Simulation summary

| Compound | Space group | Case | Method | Remark | Result | experimental value |
|---|---|---|---|---|---|---|
| TiMnSe8 | P422 | - | PBEsol+DMFT | - | maximum dynamically screened moment of a d shell in the paramagnetic state 1.018 Bohr magnetons; instantaneous d-shell moment (maximum over sites) 2.166 Bohr magnetons; quasiparticle mass enhancement 1.632 | - |
| cubic WCo7 | No. 225 | - | DFT-HSE06 | - | net magnetization 1.58 μB/atom | - |
| hexagonal URhIn | No. 189 | +1% biaxial strain in the (0001) plane | MACE-MPA-0 (machine-learned potential) | - | strain energy E_s 0.967 meV atom⁻¹; average of the two in-plane principal stresses (tension taken as positive) 0.717 GPa | - |
| tetragonal Mg2BeZn2Te5 | No. 119 | -2.4% uniaxial strain along [110], other dimensions held | DFT-r2SCAN | - | strain energy E_s 3.527 meV atom⁻¹; axial stress under uniaxial loading (tensile positive) -1.548 GPa | - |
| Ag2ZnSnS3Te | Cm | Cm order with 50% unlike pairs | PET-OMat-S (machine-learned potential) | - | total energy minus that of the Cm configuration in which 100% of pairs are unlike 33.34 meV atom⁻¹ | - |
| trigonal ZrVN2 | No. 156 | -1% biaxial strain in the (0001) plane | DFT-r2SCAN | - | DOS near E_F (about ±0.4 eV) 0.587 states/eV per atom; strain energy E_s 3.308 meV atom⁻¹; average of the two in-plane principal stresses (tension taken as positive) -4.331 GPa | - |
| monoclinic Pb3GeTeSSe2 | No. 12 | - | WC | doubtful: it includes the strain energy of another functional's geometry | E_f -0.45 eV per atom | - |
| hexagonal NiAuPd3Al | No. 187 | - | DFT-r2SCAN | - | crystallographic density D_x 11.31 g/cm^3; average nearest-neighbor distance 2.552 Å; unit-cell parameter a 4.399 Å; c 5.272 Å; ⟨d⟩ from the Al site to its 11 NNs 2.725 Å | - |
| KTaO3 | Pm-3m | - | DFT-HSE06 | - | computed minimum direct band gap 4.160 eV; G_VRH 137.7 GPa; VRH Young's modulus 339.9 GPa; stiffness matrix element C11 469.3 GPa; stiffness matrix element C12 85.62 GPa; stiffness matrix element C44 110.0 GPa | smallest direct gap 4.35 eV (single crystal, spectroscopic ellipsometry), shear modulus 124 GPa, Young's modulus 316 GPa, C11 434.4 GPa (cubic perovskite, single crystal, Brillouin scattering), C12 103 GPa (cubic, single crystal, 298 K), C44 109 GPa (at room temperature) |
| monoclinic Ni4In3Sn3 | No. 13 | - | DFT-r2SCAN | - | DOS near E_F (about ±0.4 eV) 0.385 states/eV per atom | - |
| KAgO2 | Pmmm | -3% biaxial strain in the (001) plane | DFT-PBEsol | - | average electron effective mass 0.68 m_e | - |
| trigonal Ga3AlTeSe3 | No. 156 | at 1 GPa | rev-vdW-DF2 | - | average electron effective mass 0.10 m_e | - |
| C6H12N2PdS4 | P-1 | at 3 GPa | r²SCAN+rVV10 | - | harmonic average of the effective mass of holes over crystal directions 2.213 m_e | - |
| monoclinic copper cadmium tin selenide | No. 5 | - | rev-vdW-DF2 | - | crystallographic density D_x 6.758 g/cm^3; average nearest-neighbor distance 2.593 Å; unit-cell parameter a 7.837 Å; lattice parameter b 7.837 Å; c 6.666 Å; lattice parameter β (conventional cell) 126.0 ° | Cu2CdSnSe4 (stannite, I-42m): density 5.77 g/cm³ (298 K) |
| tetragonal indium bismuthide | No. 129 | - | MS0 | - | computed energy band gap 0.00 eV | - |
| tetragonal LaNiRuIn2 | No. 129 | - | PET-OMat-S (machine-learned potential) | - | lowest optical phonon frequency at Γ (imaginary shown as negative) -32.95 cm^-1 | - |